First-principles data

DFT (r2SCAN) gives MgZnO2 (Pmc21) (+3% uniaxial strain along [100]) a calculated VBM–CBM gap of 2.63 eV. In the lab, Mg0.5Zn0.5O (alloy) shows a band gap of 4.5 eV (film).

SCAN gives CaBa<sub>2</sub>TeO<sub>6</sub> (I4/m) (remark: doubtful) a calculated VBM–CBM gap of 4.02 eV.

DFT (r2SCAN) predicts that α-WB (I41/amd) (-4.5% uniaxial strain along [001]) has a volume of 10.2 A^3/atom. When unstrained WB (I41/amd) is measured, the volume is 10.27 Å³/atom (diffraction).

DFT (PBEsol) gives TiAl<sub>2</sub>SrO<sub>6</sub> (R32) a volume of 10.1 A^3/atom.

DFT (PBE) gives RbCsBr<sub>2</sub> (R-3m) a volume of 46.8 A^3/atom.

PET-MAD-S 1.6+D3(BJ) (machine-learned potential) gives CsRbMg2F6 (P-6m2) a bulk modulus of 33 GPa.

MACE-MPA-0 (machine-learned potential) predicts that TiHfN (Pmn2<sub>1</sub>) (+2.4% uniaxial strain along [010]) has a volume of 14.0 A^3/atom.

DFT (PBEsol) predicts that Al<sub>2</sub>YLuO<sub>6</sub> (P4/mmm) (on the lattice of LaYAl2O6) has an avg. NN distance r<sub>NN</sub> of 2.012 angstrom and a ⟨d<sub>NN</sub>⟩ (Lu site, 12-fold coordination) of 2.623 angstrom.

PW91 gives RuLaSr<sub>2</sub>O<sub>6</sub> (R-3) (remark: not the ground state) a largest local magnetic moment (spin contribution) of 1.982 μB.

DFT (PBE) gives GaAlHf<sub>4</sub> (I422) an average DOS within approximately ±0.4 eV of the Fermi level of 0.967 states/eV per atom.

MACE-MPA-0 (machine-learned potential) predicts that NaO (P42/mmc) (remark: without LO-TO splitting) has a highest optical phonon frequency at Γ of 334 cm^-1. Experimentally, NaO (P-62m) has a highest zone-centre phonon of 794 cm⁻¹ (powder, Raman).

AM05 gives HgMnSSe (R3m) (remark: doubtful: it relaxed to a cell whose proportions differ from the given one's by over 8%) a volume of 18.8 A^3/atom.